DFT results

Q: What does DFT (r2SCAN) give for PbIn2CaBr6 (R3)?
A: The volume per atom is 37.0 Å³ per atom.

Task: estimate the DFT (PBEsol) result for VCu2LiSeS3 (Cm).
Answer: volume per atom 21.3 Å³ per atom

Task: estimate the r²SCAN+rVV10 result for Mo2WSTe3Se2 (Cm) (-3% biaxial strain in the (001) plane).
Answer: volume per atom 22.3 Å³ per atom

Q: What does optB88-vdW give for ordered Ta0.5Nb0.5Mo2 (P-3m1)?
A: The volume per atom is 16.5 Å³ per atom.

Task: estimate the r²SCAN+D4 result for ordered In0.25Al0.25Ga0.5Sb (Amm2).
Answer: volume per atom 30.2 Å³ per atom

Task: estimate the HSEsol result for MnCr2Te4 (P-1).
Answer: volume per atom 24.8 Å³ per atom

Task: estimate the hybrid DFT (HSE06) result for AgW5 (Cmmm) (+2% biaxial strain in the (001) plane).
Answer: volume per atom 16.5 Å³ per atom

Task: estimate the GFN1-xTB (tight binding) result for Ga4BAs5 (I-4m2).
Answer: volume per atom 21.6 Å³ per atom

Q: What does DFT (PBEsol) give for Al4Co (I4/m)?
A: The volume per atom is 13.9 Å³ per atom.

Task: estimate the DFT (LDA) result for ordered Sc0.25In0.5Al0.25N (Cmmm).
Answer: volume per atom 11.0 Å³ per atom

Q: What does WC give for Au3Ge (Pm-3m)?
A: The volume per atom is 17.5 Å³ per atom.

Q: What does DFT (PBEsol) give for Pb3Mg2S3Se2 (R-3m) (-1% biaxial strain in the (10-10) plane)?
A: The volume per atom is 23.2 Å³ per atom.

Task: estimate the r²SCAN+SOC result for MgPd3 (R-3m).
Answer: volume per atom 15.2 Å³ per atom

Task: estimate the DFT (PBEsol) result for ordered Ta0.5Nb0.5Pd (P4/mmm).
Answer: volume per atom 15.8 Å³ per atom

Q: What does HSE12s give for Cr4W3Nb2 (P-3m1)?
A: The volume per atom is 14.2 Å³ per atom.

Task: estimate the DFT (r2SCAN) result for SnRu (P6_3/mmc).
Answer: volume per atom 19.6 Å³ per atom

Q: What does DFT (r2SCAN) give for Mn3VNb2 (P4/mmm) (+1% biaxial strain in the (110) plane)?
A: The volume per atom is 13.5 Å³ per atom.

Task: estimate the WC result for B3AlP3As (Amm2) (at 4.5 GPa).
Answer: volume per atom 13.8 Å³ per atom

Q: What does SevenNet-0 (machine-learned potential) give for WRu2Pt (P4/mmm)?
A: The volume per atom is 14.8 Å³ per atom.

Task: estimate the DFT (PBEsol) result for CuLa2Ca (R-3m).
Answer: volume per atom 31.7 Å³ per atom

Q: What does DFT (LDA) give for Al4NSb3 (I-42m)?
A: The volume per atom is 22.1 Å³ per atom.

Q: What does PET-MAD-S 1.6 (machine-learned potential) give for MgInF3 (Pm-3m)?
A: The volume per atom is 13.6 Å³ per atom.

Task: estimate the DFT (r2SCAN) result for AlCuAu (Ama2).
Answer: volume per atom 14.3 Å³ per atom

Task: estimate the r²SCAN+D3(BJ)-ATM result for rhombohedral lanthanum aluminum oxide.
Answer: volume per atom 10.8 Å³ per atom
Experimentally, LaAlO3 (R-3c) has a volume of 10.85 Å³/atom (diffraction).